ordered Cd0.5Zn0.5Se0.5Te0.5 (Pmm2) (+2% biaxial strain in the (001) plane) was studied in LDA, where its lattice parameter along the a axis equals 4.281 angstrom, its unit cell dimension b equals 4.331 angstrom, its cell parameter along the c axis equals 5.845 angstrom, its theoretical density equals 5.889 g/cm^3, its average nearest-neighbor distance ⟨dNN⟩ equals 2.540 angstrom and its min. Se–1NN distance equals 2.478 angstrom. Within PET-OMat-S (machine-learned potential), C15 ZrMo2 (Fd-3m) (-0.8% biaxial strain in the (001) plane) is found to have a V/N of 18.3 Å³/atom. As measured, unstrained ZrMo2 (Fd-3m) has a volume of 18.36 Å³/atom (diffraction). Within PBE, Ba3Zr2SnO9 (P-3m1) is found to have a theoretical density of 6.362 g/cm^3, an average nearest-neighbor distance ⟨dNN⟩ of 2.276 angstrom, a lattice parameter along the a axis of 5.953 angstrom, a cell parameter along the c axis of 7.291 angstrom and a mean Sn-site bond distance (CN = 6) of 2.097 angstrom. Within PBEsol, FeCo3 (Pmm2) (-0.5% biaxial strain in the (001) plane) is found to have a near-Fermi-level density of states (DOS, window half-width ≈ 0.2 eV) of 1.160 states/eV per atom, an average vF of 2.173 10⁵ m/s, a spin polarization near the Fermi level of -37.98 %, a largest local spin magnetic moment μ_spin of 2.300 μB, an energy relative to the unstrained structure of 0.684 meV per atom and an average in-plane stress (tensile positive) of -1.715 GPa. Within PBE+D3(BJ), ordered HfS0.5Se1.5 (P3m1) is found to have a ΔHf of -1.42 eV atom⁻¹. Within LDA, PbTeO3 (P21/m) (+1% uniaxial strain along [010]) is found to have a calculated minimum direct band gap of 2.434 eV. Within PBEsol, Hf2Ti2NbN5 (Cm) (-1% uniaxial strain along [001]) is found to have a calculated energy gap of 0.00 eV. CuPt-type In0.5Ga0.5P (+0.5% uniaxial strain along [0001]) was studied in PET-OMat-S (machine-learned potential), where its min. optical phonon freq. at Γ (imag. as negative) equals 57.98 cm^-1.